Calculated properties

GaN (gallium nitride), thin (110)-oriented layer, approximately 10 Å thick, with Sc on the outermost Ga sites / r²SCAN+D3(BJ) / electron affinity χ 1.80 eV
monoclinic Al6P3Sb2As (No. 6) / PET-MAD-S 1.6 (machine-learned potential) / bulk modulus K 65 GPa
BaZrAl4Si4 (P2/m) / MACE-MPA-0 (machine-learned potential) / cell volume per atom 20.9 Å³/atom
orthorhombic In2GaAs2Sb (No. 44), (010) facet, t_film = 13.1 Å / PBE / ionization potential 4.56 eV
SbAs (R3m) / r2SCAN / a-axis lattice constant 4.068 angstrom / cell parameter along the c axis 11.08 angstrom / D_calc 6.168 g/cm^3 / mean distance to the closest neighbouring atom 2.729 angstrom / minimum interatomic distance 2.729 angstrom; vs observed: a = 4.066, c = 10.889 Å (single crystal, 295 K, single-crystal X-ray diffraction); SbAs (allemontite, R-3m): density = 6 g/cm³
monoclinic NaLiNb2Br12 (No. 7), S_Br (site 4 of 12), 1-in-24 replacement / PBE+D3(BJ) / a-axis lattice constant 6.642 angstrom / length of lattice vector b 7.182 angstrom / cell parameter along the c axis 19.34 angstrom / average distance from the dopant atom to the nearest neighboring atom 2.151 angstrom / volume change per atom 0.338 %
Al5PAs4 (R3m), neutral As vacancy (site 1 of 4), 40-atom cell / LAK (remark: doubtful) / net spin magnetic moment per cell 1 μB
rhombohedral Al2NP (No. 166), Si_N, 1-in-7 replacement / PET-MAD-S 1.6 (machine-learned potential) / substitutional energy 3.56 eV